According to DFT (LDA), triclinic As$_{3}$Ba$_{3}$N$_{8}$O$_{6}$P$_{3}$ (space group P1, no. 1) has a computed band gap of 3.54 eV.

At the DD-PBE0+SOC level, TaBiV2O10 (space group Amm2) (on the lattice of TaNbV2O10) shows a computed band gap of 2.79 eV.

At the r²SCAN+rVV10 level, orthorhombic tin selenide (space group Pnma, no. 62) (-1.6% uniaxial strain along [100]) shows a computed smallest valence-to-conduction band gap at the same k-point of 1.131 eV. When unstrained SnSe (orthorhombic, Pnma) is measured, the smallest direct gap is 1.2 eV (300 K).

At the DFT-HSE06 level, hexagonal lithium peroxide (space group P6$_{3}$/mmc, no. 194) shows a computed smallest valence-to-conduction band gap at the same k-point of 4.232 eV. In the lab, it shows an optical gap of 3.0 eV (powder, 295 K, UV/Vis diffuse reflectance).